DFT results

[HSE03] MoSe2, sheet, +2.4% uniaxial strain in its plane, at right angles to a shortest lattice vector: CBM depth below vacuum = 3.87 eV
[DFT (PBEsol)] WZrN2 in R-3m: unit-cell parameter a = 3.151 angstrom, c-axis length = 15.01 angstrom, mass density = 11.69 g/cc, avg. NN distance r_NN = 2.193 angstrom
[DFT (PBEsol)] cubic Laves phase Zn2Hf: formation energy = -0.24 eV/atom
[DFT (PBEsol)] zinc-blende ZnSe (remark: without LO-TO splitting): ω_max(Γ) = 212 cm⁻¹ [lab value: highest zone-centre phonon 205 cm⁻¹ (zinc blende, powder, 300 K, Raman scattering)]
[GFN1-xTB (tight binding)] In4P2AsSb in P-4m2, at 6 GPa (remark: without LO-TO splitting): ω_max(Γ) = 383 cm⁻¹
[DFT (PBE)] GaMn3N in Pm-3m: electronic DOS in a window of about ±0.2 eV centered on the Fermi energy = 0.641 states/eV per atom, spin polarisation near the Fermi level = -27.79 %, largest local magnetic moment (spin contribution) = 0.963 μB [lab value: ordered moment 2.34 μB (cubic, for Mn, 4.2 K)]
[DFT (PBEsol)] AlCuRu in Fmmm: largest Ru–ligand distance in the first coordination shell = 2.947 angstrom
[r2SCAN meta-GGA] GeBiSbS4 in R3m (remark: doubtful: the gap is so narrow that the bands may be inverted): hole effective mass (harmonic mean over directions) = 2.360 m0
[r2SCAN meta-GGA] Co2PtNiSi4 in Pm: unit-cell parameter a = 5.146 angstrom, lattice parameter b = 3.336 angstrom, c-axis length = 5.825 angstrom, mass density = 8.037 g/cc, avg. NN distance r_NN = 2.279 angstrom, conventional unit cell angle β = 90.32 degrees
[PET-OMat-S (machine-learned potential)] Zr4AlN3 in P63/mmc: isotropic shear modulus μ (Hill approximation) = 108.5 GPa, E_Hill = 268.8 GPa, elastic tensor component C11 = 314.6 GPa, elastic tensor component C12 = 104.3 GPa, elastic tensor component C13 = 101.8 GPa, elastic tensor component C33 = 293.6 GPa
[DFT (PBE)] Ga2In5P4As3 in R3m, +2% biaxial strain in the (11-20) plane: atomic volume = 26.9 A^3/atom
[DFT-LDA] Ruddlesden–Popper NiK2F4: atomic volume = 13.8 A^3/atom [lab value: volume 15.06 Å³/atom (diffraction)]
[PW91] wurtzite GaP, +1.5% uniaxial strain along [1-100]: electron effective mass m* = 0.18 m0 [lab value: GaP (F-43m): electron mass 0.25 m_e (n-type, cyclotron mass, B along [100], pulsed-field cyclotron resonance)]
[DFT (PBE)] Li3AsO4 in Pnma, on the lattice of Li3PO4: calculated band-gap energy = 4.45 eV
[DFT (PBEsol)] NiLaBN in P4/nmm, +2.4% biaxial strain in the (110) plane, other dimensions held: avg. NN distance r_NN = 1.910 angstrom, minimum first-shell coordination distance d_min of Ni = 2.163 angstrom, largest Ni–ligand distance in the first coordination shell = 2.163 angstrom
[DFT (PBEsol)] AuCoMn2 in P4/mmm, +1.8% shear strain between [110] and [001] (remark: not the ground state): avg. NN distance r_NN = 2.535 angstrom, minimum first-shell coordination distance d_min of Co = 2.479 angstrom, largest Co–ligand distance in the first coordination shell = 2.521 angstrom
[revTPSS] Nb2Ti2CN3 in Pmmm (remark: doubtful: the k-mesh, or the interpolation on it, may be too coarse): electronic DOS in a window of about ±0.2 eV centered on the Fermi energy = 0.392 states/eV per atom
[DFT (PBEsol)] L12 AuAg3 in Pm-3m (remark: doubtful: it includes the strain energy of another functional's geometry): formation energy = -0.02 eV/atom
[DFT (PBEsol)] SnNbSr2O6 in P4/mmm, at 2.5 GPa: electronic DOS in a window of about ±0.2 eV centered on the Fermi energy = 0.410 states/eV per atom
[DFT (PBE)] Ru2PbSrO6 in Fm-3m, on the lattice of SrCaRu2O6: avg. NN distance r_NN = 2.134 angstrom, ⟨d⟩ from the Pb site to its 12 NNs = 2.787 angstrom
[DFT (PBEsol)] ZrRh in Pm-3m, at 4 GPa: electronic DOS in a window of about ±0.2 eV centered on the Fermi energy = 0.912 states/eV per atom, mean carrier speed at the Fermi energy = 5.714 10⁵ m/s
[PW91+SOC] TiZrSi2 in Pmmm: electronic DOS in a window of about ±0.2 eV centered on the Fermi energy = 0.533 states/eV per atom, mean carrier speed at the Fermi energy = 4.343 10⁵ m/s
[HSE06@PBE] PbBr2 in P4_2/mnm, -0.5% biaxial strain in the (001) plane: calculated band-gap energy = 3.19 eV [lab value: unstrained PbBr2 (Pnma): band gap 4.23 eV (from exciton spectrum)]
[PET-OMAD-S (machine-learned potential)] ScInN2 in Pna2_1: atomic volume = 14.8 A^3/atom
[r2SCAN meta-GGA] TiZrPb2O6 in P4/mmm: hole effective mass (harmonic mean over directions) = 0.474 m0
[PBE+D3(BJ)] TiS3 in P2_1/m, -1.5% biaxial strain in the (001) plane: strain energy = 4.566 meV per atom, average in-plane stress (σ_xx + σ_yy)/2 (tensile > 0) = -2.593 GPa
[PBE+U] VZnLiO4 in P4_122: atomic volume = 10.5 A^3/atom
[DFT (PBE)] Ag in Fm-3m (remark: doubtful): electronic DOS in a window of about ±0.2 eV centered on the Fermi energy = 0.275 states/eV per atom
[DFT-LDA] CdPbSe2 in Cm (remark: doubtful): atomic volume = 25.0 A^3/atom
[HSE06 hybrid DFT] ScAlO3 in C2/m: calculated smallest direct gap = 6.431 eV
[HSE06 hybrid DFT] 2H-ScCuO2 in P63/mmc, +1.6% biaxial strain in the (0001) plane, other dimensions held (remark: doubtful: the step to a band edge, which was taken from another method's bands, may not hold here): calculated band-gap energy = 3.81 eV [lab value: unstrained ScCuO2 (3-layer polytype, R-3m): optical gap 3.88 eV (powder, UV-vis absorption spectra)]
[PET-OMAD-S (machine-learned potential)] Zr3NbN4 in Cmmm, +2.25% shear strain between [001] and [100]: strain energy = 3.993 meV per atom, τ = 4.976 GPa